Crystal & Space group & Case & Theory & Remark & Result & measured \\
\hline
YP5O14 & Pnma & - & HSE & - & calculated electronic band gap 7.69 eV & - \\
(111)-oriented Mn$_{3}$Sr$_{4}$O$_{10}$ surface & Cmce, No. 64 & - & r2SCAN+U & - & specific surface energy 1.07 J/m² & - \\
VCuO$_{3}$ & P-1, No. 2 & - & r2SCAN+U & - & calculated minimum direct energy gap 1.44 eV & - \\
ZnCu$_{2}$GeSeS$_{3}$ & Cm, No. 8 & - & HSE & - & calculated minimum direct energy gap 1.40 eV & - \\
1T-HfSe$_{2}$ & P-3m1, No. 164 & - & optB86b-vdW & - & atomic volume 24.9 Å³/atom & - \\
Sb$_{2}$Te$_{3}$ & R-3m, No. 166 & gap: HSE06, wavelength: 193, period: 100, width: 30, height: 150 & r2SCAN, with independent particles & - & film n at 193 nm 1.58; film extinction coefficient at 193 nm 1.30 & - \\
MgCu$_{2}$SiO$_{5}$ & C2/m, No. 12 & - & r2SCAN+U & - & calculated electronic band gap 1.98 eV & - \\
Fe$_{2}$Ba$_{3}$O$_{5}$ & Immm, No. 71 & - & Boltzmann equation in r2SCAN+U & without scattering by spins & κ$_{lat}$ anisotropy ratio (max/min) at 300 K from BTE calculations using r2SCAN with a Hubbard U correction 1.37; minimum over directions of the lattice thermal conductivity κ$_{l}$ at 300 K from Boltzmann transport using r2SCAN with a Hubbard U correction 3.47 W/m·K; mean phonon thermal conductivity κ$_{ph}$ at 300 K calculated using r2SCAN with a Hubbard U correction 3.97 W/m·K & - \\
NdMoO4 & P21/c & - & HSE & - & atomic volume 12.8 Å³/atom & - \\
InCdAgSe$_{3}$ & Cm, No. 8 & - & r2SCAN+rVV10 & - & lattice contribution to the thermal conductivity along a at 300 K (Boltzmann transport, r2SCAN functional) 0.68 W/m·K; lattice thermal conductivity along the b axis at 300 K (BTE, r2SCAN) 1.04 W/m·K; lattice thermal conductivity along [001] at 300 K obtained by solving the BTE with r2SCAN force constants 0.71 W/m·K; phonon mean free path at 50% cumulative lattice thermal conductivity at 300 K (BTE, r2SCAN) 6.2 nm; directionally averaged lattice thermal conductivity κ$_{l}$ at 300 K for a monoisotopic composition (Peierls–Boltzmann equation, r2SCAN) 0.81 W/m·K; fractional four-phonon contribution to the inverse lifetime of heat-carrying phonons at 300 K from Boltzmann transport theory at the r2SCAN level 41.2 % & - \\
(001)-oriented Hf$_{2}$Ba$_{3}$O$_{7}$ surface & I4/mmm, No. 139 & - & r²SCAN & - & specific surface energy 0.57 J/m² & - \\
In3AlSb4 & P-43m & (210) surface & r2SCAN+rVV10 & - & specific surface energy 0.74 J/m² & - \\
Ba3Al2P4 & Pnma & - & HSEsol & - & ion-clamped dielectric constant 7.73; lowest zone-center optical phonon frequency 45 cm-1; maximum phonon frequency ω$_{max}$ at Γ (with NAC) 446 cm-1 & - \\
Bi$_{2}$S$_{3}$ & R-3m, No. 166 & - & r2SCAN+D4 & - & atomic volume 26.4 Å³/atom & Bi2S3 (Pnma): volume 25.11 Å³/atom (diffraction) \\
CrNbGe & P-62m, No. 189 & - & r2SCAN+rVV10 & - & modulus of rigidity (G) 71 GPa; tensile modulus 182 GPa & - \\
Cr$_{3}$Mn$_{2}$O$_{12}$ & P2$_{1}$/c, No. 14 & temperature: 300 & Boltzmann equation in PET-OMat, on a structure that the potential relaxed and DFT didn't & - & mode-averaged relative phonon linewidth ⟨Γ/ω⟩ (MLFF + BTE, 300 K) 6.80 %; relative weight of the Wigner coherence term in κ$_{lat}$ at 300 K (BTE with an ML interatomic potential) 64.00 %; four-phonon scattering fraction for heat-carrying phonons at 300 K (BTE, MLIP) 23.0 %; mean free path above which phonons carry half of the heat at 300 K (Boltzmann transport, machine-learned potential) 3.9 nm & - \\